{"compound": "AgFeO2", "space_group": "I-42d, no. 122", "method": "r2SCAN+U", "cell volume per atom [Å³/atom]": 13.9, "experiment": "AgFeO2 (R-3m): volume = 12.39 Å³/atom (diffraction)"}
{"compound": "ZnAc2HfO6", "space_group": "I4/m", "method": "r2SCAN meta-GGA", "cell volume per atom [Å³/atom]": 13.7}
{"compound": "scacchite (MnCl2)", "space_group": "R-3m, no. 166", "method": "r2SCAN+U+rVV10", "cell volume per atom [Å³/atom]": 22.9}
{"compound": "MnCl", "space_group": "Cmcm, no. 63", "method": "r2SCAN+U+rVV10", "cell volume per atom [Å³/atom]": 21.0}
{"compound": "Ba2MgO2Cl2", "space_group": "I4/mmm", "method": "r2SCAN meta-GGA", "cell volume per atom [Å³/atom]": 20.4}
{"compound": "Co2TiGe", "space_group": "Fm-3m, no. 225", "method": "r2SCAN meta-GGA", "cell volume per atom [Å³/atom]": 12.2}
{"compound": "Mn5Ir2PtTe2", "space_group": "P4/nmm, no. 129", "method": "DFT (PBE)", "cell volume per atom [Å³/atom]": 19.3}
{"compound": "Be5Mn2Cr2S9", "space_group": "I-4m2, no. 119", "method": "r2SCAN meta-GGA", "cell volume per atom [Å³/atom]": 17.0}
{"compound": "AlPO4", "space_group": "I-4, no. 82", "method": "r2SCAN meta-GGA", "cell volume per atom [Å³/atom]": 15.3, "experiment": "volume = 12.94 Å³/atom (diffraction)"}
{"compound": "Mn2Ni3Ge", "space_group": "P4/mmm", "method": "r2SCAN meta-GGA", "cell volume per atom [Å³/atom]": 12.2}
{"compound": "SrZn(CO3)2", "space_group": "P-4n2, no. 118", "method": "r2SCAN meta-GGA", "cell volume per atom [Å³/atom]": 13.4}
{"compound": "hexagonal MnAs", "method": "r2SCAN meta-GGA", "cell volume per atom [Å³/atom]": 17.4, "experiment": "MnAs (Pnma): volume = 16.73 Å³/atom (diffraction)"}
{"compound": "K2MnCl6", "space_group": "Fm-3m", "method": "r2SCAN+U", "cell volume per atom [Å³/atom]": 25.4, "experiment": "volume = 24.92 Å³/atom (diffraction)"}
{"compound": "Mn4Ru2TlTe2", "space_group": "I4/mmm, no. 139", "method": "r2SCAN meta-GGA", "cell volume per atom [Å³/atom]": 20.4}
{"compound": "Ca2Co15Br2", "space_group": "P-3, no. 147", "method": "r2SCAN meta-GGA", "cell volume per atom [Å³/atom]": 16.3}
{"compound": "Mn2Fe9Co9", "space_group": "P4/mmm, no. 123", "method": "r2SCAN meta-GGA", "cell volume per atom [Å³/atom]": 11.5}
{"compound": "Pt2MnAl", "space_group": "I4/mmm, no. 139", "method": "r2SCAN meta-GGA", "cell volume per atom [Å³/atom]": 14.5}
{"compound": "MgMnSi", "space_group": "P4/nmm, no. 129", "method": "r2SCAN meta-GGA", "cell volume per atom [Å³/atom]": 16.7}
{"compound": "rock-salt MnO", "space_group": "Fm-3m", "method": "r2SCAN+U", "cell volume per atom [Å³/atom]": 11.0, "experiment": "volume = 10.98 Å³/atom (diffraction)"}
{"compound": "MnCo5BeSi", "space_group": "P4/mmm, no. 123", "method": "r2SCAN meta-GGA", "cell volume per atom [Å³/atom]": 10.5}
{"compound": "Mn5Ni8Cu3Ga4", "space_group": "I4mm", "method": "DFT (PBE)", "cell volume per atom [Å³/atom]": 12.2}